r2SCAN+rVV10 predicts that rhombohedral bismuth telluride has a rigidity modulus of 18 GPa and an E of 45 GPa. In the lab, it shows a shear modulus of 18 GPa (polycrystal, 300 K, resonant ultrasound) and a Young's modulus of 32 GPa.
r2SCAN+rVV10 predicts that tetragonal digallium pentatelluride (Ga₂Te₅) [No. 87] has a ρ of 5.87 g/cm3, a formation energy with respect to competing phases of -15 meV per atom and an E_coh of 2.94 eV atom⁻¹. When Ga2Te5 (I4/m) is measured, the density is 5.85 g/cm³ (tetragonal, single crystal, directly measured density).
r²SCAN predicts that tetragonal CaIn [No. 139] has a bulk modulus B of 38 GPa.
r²SCAN predicts that monoclinic silver diphosphide (AgP₂) [No. 14] has a bulk modulus B of 72 GPa.
r2SCAN+rVV10 gives Sb2TeI [R-3m] a rigidity modulus of 13 GPa and an E of 32 GPa.
r²SCAN gives rhombohedral Rb₂Ba₂O₃ [No. 166] an average volume per atom of 24.6 A^3/atom.
r²SCAN gives trigonal SrAl₂Ge₂O₈ [No. 147] a rigidity modulus of 37 GPa and an E of 99 GPa.
r²SCAN gives barite-type barium selenate an average volume per atom of 15.8 A^3/atom. Experimentally, it has a volume of 15.63 Å³/atom (293 K, diffraction).
r2SCAN+U predicts that monoclinic MnSn(PO₄)₂ [No. 12] has an average volume per atom of 12.0 A^3/atom.
r2SCAN+rVV10 gives orthorhombic Rb₂LiVS₄ [No. 70] a bulk modulus B of 19 GPa.
r²SCAN predicts that NiPt8 [I4/mmm] has a ρ of 20.03 g/cm3, a formation energy with respect to competing phases of 1 meV per atom, an E_coh of 5.61 eV atom⁻¹ and a density of states at the Fermi level of 1.03 per eV per atom.
r²SCAN gives CuCdAlTe3 [I-42d] a rigidity modulus of 21 GPa and an E of 55 GPa.
r²SCAN gives hexagonal LaHf₃N₄ [No. 194] a formation energy per atom of -1.82 eV atom⁻¹.
r2SCAN+rVV10 gives orthorhombic ZnSnSbP [No. 24] (remark: the crystal is unstable) a ΔE for loss of Zn as a solid of -0.15 eV per Zn atom.
r2SCAN+U gives orthorhombic Ti₂VO₄ [No. 43] a formation energy per atom of -2.83 eV atom⁻¹.
r2SCAN+rVV10 gives Cu2ZnSiTe2Se2 [C2] a theoretical VBM–CBM gap of 0.75 eV.
r²SCAN predicts that a (010)-oriented triclinic Ca₄Ti₄O₁₁ surface [No. 1] has a surface energy of 1.09 J/m2.
r2SCAN+U predicts that triclinic Li₉V₅Si₂O₁₆ [No. 2] has a magnetization M of 0.00 Bohr magnetons per atom.
r²SCAN predicts that the (010) surface of InAlN2 [Pmc21] has a surface energy of 1.71 J/m2.
r²SCAN gives a (211)-oriented cubic LiMnIrH₆ surface [No. 216] (remark: may be polar) a surface energy of 0.80 J/m2.
HSE06 predicts that Cd3BeTe4 [I-42m] has a theoretical min. direct gap of 2.07 eV.
B3LYP predicts that orthorhombic Ba₃MoN₄ [No. 61] has a magnetization M of 0.00 Bohr magnetons per atom.
r²SCAN gives a (210)-oriented D011 nickel trialuminide surface (non-spin-polarized) a surface energy of 1.53 J/m2.
r²SCAN gives cubic MnCo [No. 221] a rigidity modulus of 119 GPa and an E of 299 GPa.
r2SCAN+rVV10 predicts that a (100)-oriented rock-salt lead telluride surface has a surface energy of 0.36 J/m2.
r²SCAN predicts that tetragonal TiTaSb [No. 139] has an average volume per atom of 19.5 A^3/atom.
r²SCAN gives monoclinic C₆H₅N₃ [No. 11] a bulk modulus B of 6 GPa.
r2SCAN+DMFT at 600 K with a fixed double counting, paramagnetic predicts that C14 ZrFe₂ [No. 194] has a DMFT spectral gap in the paramagnetic state of 0.0 eV, a largest equal-time local moment ⟨m_z²⟩^(1/2) from dynamical mean-field theory (DMFT) of 2.00 μB and a max. long-lived local moment mz (DMFT, PM phase) of 0.84 μB.
r2SCAN+rVV10 gives AgBiSBr2 [Cmcm] a magnetization M of 0.00 Bohr magnetons per atom.
r2SCAN+rVV10 gives orthorhombic Ta₃SiTe₆ [No. 62] a magnetization M of 0.00 Bohr magnetons per atom.
r²SCAN gives a (101)-oriented orthorhombic SrPd₂In surface [No. 62] a surface energy of 0.71 J/m2.
r²SCAN gives orthorhombic CoNiSi [No. 62] (remark: the magnetic order is undecided) a magnetization M of 0.00 Bohr magnetons per atom.